In experiments on BAs (F-43m), the volume is 13.63 Å³/atom (diffraction). Calculations on wurtzite BAs (P6_3mc, #186) with PW91 yield a V/N of 14.0 Å³ per atom.
Calculations on EuPdNiAs2 (P4/nmm) (on the lattice of EuPdPtAs2) with DFT-PBE yield a maximum local spin moment of 6.507 μ_B.
With PET-OMat-S (machine-learned potential), we obtain for a nanosheet of S4 Se2 Sn3 (isotropic in-plane strain of +1.5%) an E_strain of 4.347 meV atom⁻¹ and an average in-plane stress σ2D (+ tensile, − compressive) of 1.103 N/m.
With DFT (LDA), we obtain for La3 O9 Ru1 Ti2 (P4/mmm, #123) (at 16 GPa) a DOS within ~0.4 eV of EF of 0.335 states/eV per atom.
With SevenNet-l3i5 (machine-learned potential), we obtain for O6 Pb2 Ru1 Zr1 (Pmm2, #25) a lowest optical phonon frequency at Γ (imaginary shown as negative) of -40.01 1/cm.
With DFT-PBEsol, we obtain for Ag1 Bi1 Br6 Cs1 K1 (F-43m, #216) (ε_biax = +2.25% in the (110) plane, all other strains zero) a mean nearest-neighbor separation of 3.031 Å, a shortest K–neighbor distance in the first coordination shell of 3.944 Å and a distance from potassium to the furthest atom in its first coordination sphere of 4.032 Å.
With DFT-r2SCAN, we obtain for Ba1 Br3 Cs1 (Pnma, #62) (lattice fixed to that of CsPbBr3) a computed E_gap of 4.80 eV.
With DFT-r2SCAN, we obtain for B32 LiGa a DOS within ~0.2 eV of EF of 0.132 states/eV per atom.